Formula & Symmetry & System & Method & Remark & Result & experimental value \\
\hline
Mg$_{3}$Al$_{2}$O$_{6}$ & #160 & +0.8% (0001) biaxial strain & DFT (PBEsol) & - & energy relative to the unstrained cell 1.320 meV/atom; mean in-plane stress, positive in tension 2.620 GPa & - \\
Li$_{2}$V$_{3}$TeO$_{8}$ & #186 & - & PBE+U & - & largest spin moment on one atom 1.620 μB & - \\
Ni$_{4}$N & #215 & +2% equibiaxial strain in (001), other strain components zero & PET-OMAD-S (machine-learned potential) & - & energy relative to the unstrained cell 9.698 meV/atom; mean in-plane stress, positive in tension 7.130 GPa & - \\
ordered Si$_{0.25}$Sn$_{0.5}$Ge$_{0.25}$O$_{2}$ & #35 & - & SevenNet-0 (machine-learned potential) & - & energy of formation -1.85 eV per atom & - \\
lonsdaleite Ge & - & under uniaxial strain of -1% in the [11$\bar{2}$0] direction & GFN1-xTB (tight binding) & - & energy relative to the unstrained cell 0.765 meV/atom; uniaxial stress, positive in tension -0.989 GPa & - \\
HfNb$_{3}$N$_{4}$ & #187 & - & rVV10 & - & density of states within about 0.2 eV of the Fermi level 0.193 states/eV per atom & - \\
Sr$_{2}$FeO$_{2}$I$_{2}$ & - & isolated sheet & RPBE+U & - & net moment 0.56 μB per atom & - \\
AlPO$_{4}$ & #82 & - & HSE06@PBE & - & theoretical smallest direct gap 7.668 eV & - \\
LuS & #194 & - & DFT (PBEsol) & - & energy of formation -1.86 eV per atom & LuS (Fm-3m): formation enthalpy = -416.6 kJ/mol (powder, 298 K, Knudsen effusion mass spectrometry with Gibbs-Duhem integration) \\
WPtS$_{4}$ & #10 & - & DFT-LDA & - & volume 17.4 Å³ per atom & - \\
ordered Sc$_{0.5}$Al$_{0.5}$N & #123 & - & MACE-MPA-0 (machine-learned potential) & - & volume 10.2 Å³ per atom & - \\
SnWO$_{5}$ & #38 & - & r2SCAN meta-GGA & doubtful: it includes the strain energy of another functional's geometry & energy of formation -1.93 eV per atom & - \\
ordered SnGe$_{0.5}$Si$_{1.5}$N$_{4}$ & #6 & - & revPBE+D3(BJ) & - & theoretical smallest direct gap 2.232 eV & - \\
LaYO$_{3}$ & #156 & at 20 GPa & GW (G0W0 from PBE) & - & theoretical band gap 5.61 eV & - \\
rhombohedral LaAlO$_{3}$ & - & -1% (0001) biaxial strain & LDA (VWN) & - & theoretical smallest direct gap 3.918 eV & unstrained LaAlO3 (perovskite, R-3c): band gap = 5.6 eV \\
ZnWO$_{4}$ & - & isolated sheet, +2% equibiaxial in-plane strain & DFT-LDA & - & electron affinity 4.61 eV & - \\
CdPbSSe & #160 & - & DFT (PBEsol) & - & volume 23.9 Å³ per atom & - \\
corderoite (Hg$_{3}$S$_{2}$Cl$_{2}$) & #199 & at 1 GPa & DFT (PBE) & without LO-TO splitting & top optical phonon 302 cm⁻¹ & - \\
Hf$_{3}$SiO$_{8}$ & #148 & - & DFT (PBEsol) & - & theoretical smallest direct gap 4.125 eV & - \\
β-Si$_{3}$N$_{4}$ & #176 & under uniaxial strain of +0.75% in the [0001] direction & PET-OMat-S (machine-learned potential) & - & volume 10.7 Å³ per atom & unstrained Si3N4 (P63/m): volume = 10.40 Å³/atom (295 K, diffraction) \\
Mo$_{3}$S$_{4}$Se$_{2}$ & - & isolated sheet, -1% equibiaxial in-plane strain & GFN1-xTB (tight binding) & without LO-TO splitting & top optical phonon 395 cm⁻¹ & - \\
hexagonal BaZrSe$_{3}$ & #194 & - & DFT (PBE) & - & energy of formation -1.62 eV per atom & - \\
EuGaAl$_{3}$ & #119 & -2% (001) biaxial strain & DFT (PBEsol) & - & lattice constant a 4.226 Å; lattice constant c 11.10 Å; density 5.071 g/cm³; mean distance to the nearest neighbour 2.693 Å; shortest distance from Al to its first shell of neighbours 2.510 Å; longest distance from Al to its first shell of neighbours 2.603 Å & - \\
ordered W$_{0.5}$Mo$_{0.5}$Se$_{2}$ & #187 & - & r2SCAN+D3(BJ)-ATM & - & lowest optical phonon at the zone centre (negative if imaginary) 22.04 cm⁻¹; mean electronic relative permittivity 12.20; long-wavelength refractive index (mean over directions) 3.493 & - \\
WMoIrPt & #25 & under uniaxial strain of -2% in the [001] direction & r2SCAN meta-GGA & - & longest distance from Mo to its first shell of neighbours 2.770 Å; mean transverse strain 0.477 % & - \\
Hf$_{2}$ZrSiO$_{8}$ & #21 & - & r2SCAN meta-GGA & - & theoretical smallest direct gap 4.521 eV & - \\
ordered BaZr$_{0.5}$Ti$_{0.5}$O$_{3}$ & #123 & - & PET-OMAD-S (machine-learned potential) & - & volume 13.6 Å³ per atom & - \\
Na$_{5}$Sr$_{2}$As$_{3}$ & #139 & - & DFT (PBE) & - & theoretical band gap 0.26 eV & - \\
PdF2-type MgF$_{2}$ & - & - & DFT (PBEsol) & - & theoretical smallest direct gap 6.847 eV & MgF2 (P42/mnm): band gap = 12.2 eV \\
ordered Ga$_{0.5}$Al$_{0.5}$Sb & #156 & - & PET-OMat-S (machine-learned potential) & - & lowest optical phonon at the zone centre (negative if imaginary) 45.59 cm⁻¹ & - \\
HfNbN$_{2}$ & #141 & at the lattice parameters of TiNbN$_{2}$ & DFT (PBE) & - & mean distance to the nearest neighbour 2.163 Å; mean distance from the Hf site to its 6 nearest neighbours 2.167 Å & - \\
ordered Hf$_{0.5}$Zr$_{0.25}$Ti$_{0.25}$O$_{2}$ & #121 & under uniaxial strain of -1% in the [110] direction & DFT (PBEsol) & doubtful & mean electron mass 2.57 electron masses & - \\